DFT results

MACE-MPA-0 (machine-learned potential) gives Hf2TaVCr8 [P-4m2] (remark: without LO-TO splitting) a highest phonon wavenumber at q = 0 (without LO–TO splitting) of 289 cm-1.
HISS predicts that C22H19NOSe [P1] has a theoretical minimum direct band gap of 3.521 eV.
r2SCAN predicts that MgCd2WN4 [I-42m] has a harmonic average of the effective mass of holes over crystal directions of 2.409 m0.
LDA predicts that TiSHCl [R3m] (under biaxial strain of +1.6% in the (0001) plane) has a harmonic average of the effective mass of holes over crystal directions of 1.486 m0, an E(ε) − E(0) of 5.322 meV per atom and a mean in-plane stress (negative in compression) of 3.892 GPa.
rev-vdW-DF2 gives TiCo4Ir [F-43m] an electronic DOS in a window of about ±0.2 eV centered on the Fermi energy of 1.293 states/eV per atom, a near-EF spin polarization of -60.26 % and a maximum atom-resolved spin moment of 1.445 Bohr magnetons.
rVV10 gives γ-TeO2 (-2% strain applied along the [001] axis) (remark: doubtful: it relaxed to a cell whose proportions differ from the given one's by over 8%) a harmonic average of the effective mass of holes over crystal directions of 2.116 m0, an E(ε) − E(0) of 0.781 meV per atom and a σ (uniaxial, tension positive) of -0.845 GPa.
LDA gives BeMg4Te5 [I-4] a harmonic average of the effective mass of holes over crystal directions of 0.353 m0.
HSE06 predicts that MgZnIn2 [R-3m] (remark: doubtful: the k-mesh, or the interpolation on it, may be too coarse) has an electronic DOS in a window of about ±0.2 eV centered on the Fermi energy of 0.318 states/eV per atom and a mean magnitude of the group velocity on the Fermi surface of 11.55 10⁵ m/s.
vdW-DF-cx predicts that C13H16Ru [P212121] (under 8 GPa pressure) has an average electron effective mass of 4.24 m0.
HSE06+D3(BJ) gives SnO [Pmn21] (applied [001]–[010] shear of +3.6%) (remark: doubtful: the differences between the cells may be largely numerical noise or rounding) an average electron effective mass of 0.34 m0.
SevenNet-0 (machine-learned potential) predicts that Pd8Sn2Bi [C2/m] has a polycrystalline shear modulus in the Voigt-Reuss-Hill approximation of 22.47 GPa, a polycrystalline Young's modulus (Hill) of 63.39 GPa, a Poisson's ratio (Voigt–Reuss–Hill average) of 0.410, a vL (polycrystal) of 3.625 km s⁻¹, an aggregate shear-wave velocity VS of 1.414 km s⁻¹ and a ΘD (elastic) of 184.1 K.
r2SCAN predicts that Sc5Bi4Se [Immm] has an electronic DOS in a window of about ±0.2 eV centered on the Fermi energy of 0.295 states/eV per atom.
HSE06 predicts that Rb2SCl4Br2 [I4/mmm] has a c13 of 8.00 GPa, a c33 of 17.56 GPa, a c44 of 7.41 GPa, a Poisson's ratio (Voigt–Reuss–Hill average) of 0.259, a vL (polycrystal) of 2.521 km s⁻¹ and an aggregate shear-wave velocity VS of 1.439 km s⁻¹.
PET-MAD-S 1.6 (machine-learned potential) predicts that V4MoGe3 [I4/mcm] has a c44 of 74.36 GPa, a Poisson's ratio (Voigt–Reuss–Hill average) of 0.271, a vL (polycrystal) of 6.259 km s⁻¹, an aggregate shear-wave velocity VS of 3.509 km s⁻¹ and a ΘD (elastic) of 481.8 K.
r2SCAN predicts that PrTiGe [P4/nmm] has a maximum atom-resolved spin moment of 2.147 Bohr magnetons.
SevenNet-0 (machine-learned potential) predicts that MnWC2 [P63/mmc] has an incompressibility of 307 GPa.
PBEsol gives Sr3Mg2Ag2As4 [P-3m1] a cell volume per atom of 24 Å^3/atom.
PBEsol gives Al2Ti2O7 [C2/c] (+0.75% strain applied along the [001] axis) an E(ε) − E(0) of 0.244 meV per atom and a σ (uniaxial, tension positive) of 1.016 GPa.
r2SCAN gives LaSb2O4Cl [P4/mmm] a min. optical phonon freq. at Γ (imag. as negative) of 51.59 cm-1.
PBEsol predicts that CoNiAlSi2 [Pm] has an electronic DOS in a window of about ±0.4 eV centered on the Fermi energy of 0.234 states/eV per atom and an energy relative to the P2/c ordering of 1.771 meV per atom.
r²SCAN+D3(BJ) predicts that WVS4 [Cmm2] (fixed WMoS4 cell) has an average nearest-neighbor distance of 2.360 Å and a ⟨d⟩ from the V site to its 6 NNs of 2.354 Å.
r2SCAN predicts that Li2BeSi [F-43m] has a ρ_calc of 1.809 g/cm^3, an average nearest-neighbor distance of 2.477 Å, a lattice constant a of 5.720 Å and a ⟨d⟩ from the Be site to its 8 NNs of 2.477 Å.
PBEsol gives Bi2TeO6 [Aea2] a cell volume per atom of 14 Å^3/atom.
r2SCAN gives A15 Mo3Ge [Pm-3n] (under 6 GPa pressure) (remark: doubtful) an electronic DOS in a window of about ±0.2 eV centered on the Fermi energy of 0.487 states/eV per atom.
HISS gives Cr3FeS4 [I-42m] a theoretical E_gap of 0.0 eV.
HSEsol gives BaLi4As2 [R-3m] a theoretical minimum direct band gap of 1.744 eV.
r²SCAN+rVV10 gives Mg2Ge2Se3Te3 [Cm] (under biaxial strain of +1% in the (001) plane) a lattice constant a of 17.32 Å, a unit-cell parameter b of 4.111 Å, a cell length c of 7.564 Å, a ρ_calc of 5.030 g/cm^3, an average nearest-neighbor distance of 2.646 Å and a shortest Se nearest-neighbour distance of 2.582 Å.
LDA gives MnCu4S5 [I-4] (remark: doubtful: it includes the strain energy of another functional's geometry) an enthalpy of formation of -0.3 eV per atom.
AM05 gives Fe2ZrGa2 [I4/mmm] a magnetic moment of 0.8 μ_B/atom.
BEEF-vdW gives V3Mo2Cr4 [P-3m1] (at 15 GPa) an electronic DOS in a window of about ±0.2 eV centered on the Fermi energy of 0.570 states/eV per atom.
HSE06 predicts that HgMn2Zn2STe4 [P1] has a maximum atom-resolved spin moment of 4.501 Bohr magnetons.
Experimentally, IrO2 (P42/mnm) has a volume of 10.68 Å³/atom (diffraction). PBEsol predicts that IrO2 [Pa-3] has a cell volume per atom of 10 Å^3/atom.